Calculated properties

crystal  space group  case  theory  remark  result  lab value
Ga3InN4  P3m1  -  GW (G0W0@PBE)  -  computed energy band gap 1.54 eV  In0.25Ga0.75N (alloy, wurtzite, P63mc): band gap 2.71 eV (film, spectroscopic ellipsometry)
cubic Laves phase SrPd2  -  -  RPBE  -  density of electronic states g(E) within roughly 0.2 eV on either side of the Fermi level 0.445 states/eV per atom  -
Ge2S3Se  -  sheet, on the lattice of Sn2S3Se  HSE06@PBE  -  computed minimum direct energy gap 1.414 eV  -
2H delafossite silver indium oxide  -  -  GW (G0W0@PBE)  -  computed energy band gap 1.50 eV  AgInO2 (R-3m): band gap 2.0 eV
monoclinic TaVSe5  Pm  -  PBE+D3(BJ)  -  shortest Ta–neighbor distance in the first coordination shell 2.416 Å; longest Ta–neighbour distance in the first coordination sphere 2.595 Å  -
trigonal ScCu2InO4  P-3m1  +1% biaxial strain in the (0001) plane  GW (G0W0@PBE)  -  computed minimum direct energy gap 2.188 eV  -
FePtPdNi  Pmmm  -  GGA-PBEsol  -  lattice parameter a 3.620 Å; lattice parameter b 3.787 Å; cell parameter along the c axis 3.807 Å; theoretical density 13.24 g/cm³; average nearest-neighbor distance 2.619 Å  -
Cd3Pb2SiCl18  -  2D sheet, on the lattice of Zn3Pb2SiCl18  GGA-PBEsol  -  computed minimum direct energy gap 1.556 eV  -
cubic Ba2ZrSnO6  Fm-3m  -  optB88-vdW  doubtful: it includes the strain energy of another functional's geometry  enthalpy of formation -3.20 eV per atom  -
tetragonal hafnium titanate (HfTiO4)  P-42_1m  +0.5% uniaxial strain along [100]  GGA-PBE  -  mean atomic volume 11.7 Å³/atom  -
CuIr  P-3m1  -  r2SCAN meta-GGA  -  density of electronic states g(E) within roughly 0.2 eV on either side of the Fermi level 0.763 states/eV per atom  -
sinoite (disilicon dinitride oxide)  -  -1.5% biaxial strain in the (001) plane  GGA-PBEsol  -  mean atomic volume 11.7 Å³/atom  unstrained Si2N2O (Cmc21): volume 11.70 Å³/atom (diffraction)
monoclinic WTe3O12  Pm  on the lattice of WMo3O12  rVV10  -  average nearest-neighbor distance 1.890 Å; average of the 5 shortest interatomic distances from the Te site 1.978 Å  -
LaHg2  P6/mmm  -  GGA-PBE  without LO-TO splitting  highest phonon wavenumber at q = 0 (without LO–TO splitting) 110 cm^-1  -
orthorhombic CaCeCuO4  Aem2  +1% biaxial strain in the (001) plane  DFT-LDA  -  lattice parameter a 5.518 Å; lattice parameter b 5.141 Å; cell parameter along the c axis 11.90 Å; theoretical density 6.056 g/cm³; average nearest-neighbor distance 2.036 Å; shortest Ca–neighbor distance in the first coordination shell 2.202 Å  -
WMo3Te8  Pmm2  +2% biaxial strain in the (010) plane  GGA-PBE  -  computed minimum direct energy gap 0.844 eV  -
trigonal Sc2NAs  P3m1  -  PET-OMat-S (machine-learned potential)  -  lowest optical-branch frequency at the BZ center (negative for an imaginary mode) 90.52 cm^-1  -
ZrTiTe4  -  2D sheet, +1.2% biaxial strain in its plane  r2SCAN+D3(BJ)-ATM  -  vacuum work function 4.95 eV  -
trigonal Ga3Al3PSb5  P3m1  -  DFT-LDA  -  enthalpy of formation -0.16 eV per atom  -
wurtzite lithium chloride  -  at 2 GPa  PET-MAD-S 1.6 (machine-learned potential)  -  mean atomic volume 19.1 Å³/atom  LiCl (Fm-3m) at ambient pressure: volume 17.00 Å³/atom (diffraction)
tetragonal SnSiGe2  P-4m2  +1.2% uniaxial strain along [001]  GGA-PBEsol  -  strain energy per atom 0.701 meV per atom; uniaxial stress σ (positive in tension) 0.720 GPa  -
ramsdellite manganese dioxide  -  -  PBE+D3(BJ)  not the ground state  lattice parameter a 9.019 Å; lattice parameter b 2.867 Å; cell parameter along the c axis 4.667 Å; theoretical density 4.785 g/cm³; average nearest-neighbor distance 1.896 Å; minimum distance from Mn to any other atom 1.891 Å  a = 9.264, b = 2.859, c = 4.513 Å (diffraction, on the paper's own axes), density 4.83 g/cm³ (ramsdellite, measured specific gravity)
rhombohedral GaAl3O6  R3  +2.4% biaxial strain in the (0001) plane  r2SCAN meta-GGA  -  computed minimum direct energy gap 4.733 eV  GaAl3O6 (alloy, R-3c): band gap 7.88 eV (film, XPS energy-loss onset)
monoclinic WVO4  P2_1/c  spins ferromagnetic  r2SCAN meta-GGA  doubtful: it includes the strain energy of another functional's geometry  enthalpy of formation -2.40 eV per atom  -
NbSnS2Se2  -  2D sheet, on the lattice of VSnS2Se2  rSCAN  doubtful  vacuum work function 5.29 eV  -
rhombohedral TiNbCo4  R-3m  -  LAK  doubtful: it includes the strain energy of another functional's geometry  enthalpy of formation 0.18 eV per atom  -
monoclinic TiVW2N2  C2  -  r2SCAN meta-GGA  -  lattice parameter a 5.961 Å; lattice parameter b 7.783 Å; cell parameter along the c axis 4.214 Å; theoretical density 11.87 g/cm³; average nearest-neighbor distance 2.078 Å  -
hexagonal Na6SbBi  P-6m2  +1% uniaxial strain along [0001]  GGA-PBEsol  -  lattice parameter a 5.354 Å; cell parameter along the c axis 9.626 Å; theoretical density 3.256 g/cm³; average nearest-neighbor distance 3.134 Å; shortest Bi–neighbor distance in the first coordination shell 3.091 Å; longest Bi–neighbour distance in the first coordination sphere 3.497 Å  -
sylvanite (AuAgTe4)  -  -4.5% biaxial strain in the (100) plane  GGA-PBEsol  -  mean atomic volume 25.0 Å³/atom  unstrained AuAgTe4 (P2/c): volume 27.76 Å³/atom (diffraction)
orthorhombic SrPbGeO4  P2_12_12_1  -  HSE06@PBE  doubtful: the k-points may have missed a band edge, or a crossing of bands  computed minimum direct energy gap 4.854 eV  -
monoclinic In3Ga2AlP6  Cm  -  PET-OMAD-S (machine-learned potential)  -  Voigt–Reuss–Hill shear modulus 34.92 GPa; aggregate Young's modulus Y (VRH) 90.02 GPa  -
tetragonal Pb2SeS  P4/mmm  -  DFT-LDA  -  computed minimum direct energy gap 0.249 eV  PbS0.5Se0.5 (alloy, Fm-3m): band gap 0.33 eV (300 K)